DFT results

With hybrid DFT (HSE06), we obtain for Mg2SbN3 [C2/m, #12] a volume of 11 Å³ per atom.

With DFT (PBEsol), we obtain for Li2Cu3 [P-1, #2] a volume of 13 Å³ per atom.

Calculations on VSO4 [Cmcm, #63] with r2SCAN+U yield a volume of 12 Å³ per atom.

With DFT (r2SCAN), we obtain for Zr3In [P63/mmc] a volume of 22 Å³ per atom. In experiments on Zr3In (Pm-3m), the volume is 22.18 Å³/atom (diffraction).

With DFT (r2SCAN), we obtain for Zr2TiSi2 [P4/mbm, #127] a volume of 18 Å³ per atom.

With r2SCAN+rVV10, we obtain for Bi2Te2S [Pnma, #62] a volume of 31 Å³ per atom. In experiments on Bi2Te2S (R-3m), the volume is 32.29 Å³/atom (diffraction).

Calculations on K4Hf5O12 [P-3m1, #164] with DFT (r2SCAN) yield a volume of 14 Å³ per atom.

With OFR2, we obtain for MnFeSi2 [P2_1, #4] a volume of 11 Å³ per atom.

Calculations on Ga3AsTeSe2 [Cm, #8] with rev-vdW-DF2 yield a volume of 26 Å³ per atom.

With DFT (r2SCAN), we obtain for MgHgTe2 [I-42d] a volume of 35 Å³ per atom.

With r2SCAN+rVV10, we obtain for LiZrSe2 [P-3m1, #164] a volume of 20 Å³ per atom.

Calculations on SrNH [Pnma] with optB86b-vdW yield a volume of 14 Å³ per atom.

With DFT (r2SCAN), we obtain for Nd2Ga2Ge [Cmcm] a volume of 23 Å³ per atom.

Calculations on La2RhBr2 [P-3m1, #164] with r2SCAN+D4 yield a volume of 31 Å³ per atom.

With DFT (r2SCAN), we obtain for Mn2Pd5Zn [Pbam, #55] a volume of 15 Å³ per atom.

With hybrid DFT (HSE06), we obtain for LaAgZnAs2 [P3m1] a volume of 23 Å³ per atom.

With r2SCAN+rVV10, we obtain for Ca3Ti2O7 [Cmc21] a volume of 12 Å³ per atom.

With hybrid DFT (HSE06), we obtain for Rb2Hg(TeO3)2 [C2/m, #12] a volume of 20 Å³ per atom.

With r2SCAN+rVV10, we obtain for CrZrTe4 [P2/m, #10] a volume of 29 Å³ per atom.

Calculations on CuHg2BSe4 [I-4, #82] with DFT (r2SCAN) yield a volume of 22 Å³ per atom.

With DFT (r2SCAN), we obtain for Na2Mg2O3 [P2_1/c, #14] a volume of 13 Å³ per atom.

With r2SCAN+U, we obtain for PtVO4 [I41md] a volume of 10 Å³ per atom.

With r2SCAN+rVV10, we obtain for RuAsP [P2/m, #10] a volume of 16 Å³ per atom.

Calculations on columbite-type cadmium metaniobate with hybrid DFT (HSE06) yield a volume of 12 Å³ per atom.

Calculations on Ru7B3 [P63mc] with DFT (r2SCAN) yield a volume of 11 Å³ per atom. When it is measured, the volume is 11.37 Å³/atom (diffraction).

Calculations on LiSrAs [Pnma, #62] with DFT (r2SCAN) yield a volume of 23 Å³ per atom. Experiment gives LiSrAs (Pnma) a volume of 23.13 Å³/atom (295 K, diffraction).

With DFT (r2SCAN), we obtain for NbWB [Cmcm, #63] a volume of 13 Å³ per atom.

With r2SCAN+rVV10, we obtain for ScIn2Se2S2 [C2/m] (no spin) a volume of 25 Å³ per atom.

With hybrid DFT (HSE06), we obtain for Mg2TaN3 [Cmc2_1, #36] a volume of 13 Å³ per atom.

Calculations on WAlB [Cmcm] with DFT (r2SCAN) yield a volume of 12 Å³ per atom.

With DFT (r2SCAN), we obtain for SrCa2Si6 [C2/m] a volume of 22 Å³ per atom.

Calculations on strontium triarsenide (SrAs3) [C2/m, #12] with DFT (r2SCAN) yield a volume of 26 Å³ per atom.